First-principles data

Within vdW-DF-C09, Co3PdGeSi3 (R3) (biaxial ε∥ = +1%, (0001) plane) is found to have a calculated electronic band gap of 0.00 eV.
Within HSE06@PBE, hexagonal yttria (P-3m1) is found to have a calculated electronic band gap of 5.96 eV. Experiment gives Y2O3 (Ia-3) a band gap of 5.6 eV (approximate value).
cubic scandium nitride (+3% uniaxial strain parallel to [001]) was studied in DFT-PBEsol, where its calculated electronic band gap equals 0.00 eV. In the lab, unstrained ScN (Fm-3m) shows a band gap of 0.9 eV.
ordered MgGa0.5In1.5O4 (R-3m) was studied in HSE06@PBE, where its calculated electronic band gap equals 3.54 eV.
NbLi7As4 (C2/c) was studied in DFT-HSE06, where its calculated electronic band gap equals 2.01 eV.
Within PBE+D3(BJ), InBa2SbSe5 (Cmc2_1) ([001] axis strained by +2.25%, remaining dimensions unchanged) is found to have a calculated electronic band gap of 0.82 eV. In experiments on unstrained InBa2SbSe5 (Cmc21), the band gap is 1.92 eV (powder).
Within GW (G0W0 from PBE), wurtzite magnesium oxide (P6_3mc) (biaxial ε∥ = +1.5%, (0001) plane) is found to have a calculated electronic band gap of 5.37 eV. Experiment gives unstrained MgO (magnesia, Fm-3m) a band gap of 7.8 eV.
CaPb3 (Pm-3m) (on the lattice of LaPb3) was studied in DFT-PBEsol, where its calculated electronic band gap equals 0.00 eV. As measured, unstrained CaPb3 (L1_2, Pm-3m) has a band gap of 0 eV (a metal, no gap).